formula, symmetry, system, lab value, method, remark, result
PbSnPAs, R3m, -, -, DFT-PBE, -, "ρ 5.951 g cm⁻³; nearest-neighbor distance averaged over all atoms 2.713 Å; unit-cell parameter a 4.741 Å; unit cell dimension c 18.57 Å; ⟨dNN⟩ (As site, 4-fold coordination) 2.804 Å"
hcp Ag, P63/mmc, -, -, GFN1-xTB (tight binding), without LO-TO splitting, highest Γ-point phonon frequency 163 cm^-1
coesite (O2Si), -, -, "a = 7.146, b = 12.392, c = 7.178 Å (single crystal, single-crystal X-ray diffraction, on the paper's own axes), density 2270 kg/m³ (α tridymite)", DFT-PBEsol, -, unit-cell parameter a 7.176 Å; lattice parameter b 12.44 Å; unit cell dimension c 7.158 Å; ρ 2.873 g cm⁻³; nearest-neighbor distance averaged over all atoms 1.618 Å; cell angle beta (conventional cell) 119.6 deg
AgIn, #187, -1% biaxial strain in the (11-20) plane, -, r2SCAN+rVV10, -, DOS near EF (about ±0.2 eV) 0.267 states/eV per atom; average Fermi velocity 11.68 10⁵ m/s
rock-salt AlAs, -, -, AlAs (F-43m): volume 22.67 Å³/atom (diffraction), DFT (LDA), -, atomic volume 17.8 Å³/atom
CoCu4IrMoW, #38, -1% biaxial strain in the (001) plane, -, DFT-r2SCAN, -, atomic volume 12.8 Å³/atom
Ga2InS6Sc, #164, -, -, DFT-HSE06, doubtful: the result may owe much to the strain of another method's geometry, calculated Eg 0.93 eV
AgAl3, P4/mmm, on the lattice of CuAl3, -, PET-OMat-S (machine-learned potential), -, lowest zone-centre optic mode frequency (negative when imaginary) 106.0 cm^-1
CdNiPd2, #25, no spin, -, DFT (LDA), -, atomic volume 14.1 Å³/atom
beta′-AgZn, -, +2.25% uniaxial strain along [110], -, DFT-PBEsol, "doubtful: the k-mesh, or the interpolation on it, may be too coarse", strain-induced change in total energy -1.334 meV atom⁻¹; tension-positive uniaxial stress 1.004 GPa
Mo3Si, #225, -, -, DFT-PBEsol, -, DOS near EF (about ±0.2 eV) 0.702 states/eV per atom; average Fermi velocity 4.603 10⁵ m/s
O8Sn3Ti, #121, -, -, DFT-PBEsol, without LO-TO splitting, highest Γ-point phonon frequency 707 cm^-1
SrSc2TiO6, Imm2, on the lattice of BaSc2TiO6, -, PBE+U, -, calculated Eg 3.14 eV
K2MnCoF6, P4/mmm, "+2.4% uniaxial strain along [100], other dimensions held", -, DFT-PBEsol, not the ground state, nearest-neighbor distance averaged over all atoms 2.205 Å; distance from cobalt to the closest atom in its first coordination shell 2.037 Å; longest Co bond length in the first coordination shell 2.086 Å
pre-perovskite O3PbTi, #87, -1% uniaxial strain along [110], "unstrained O3PbTi (I4/m): volume 14.65 Å³/atom (293 K, diffraction)", optB88-vdW, -, atomic volume 15.0 Å³/atom
ordered MoSe1.5Te0.5, #156, -, -, DFT-r2SCAN, doubtful: it includes the strain energy of another functional's geometry, formation enthalpy -0.59 eV per atom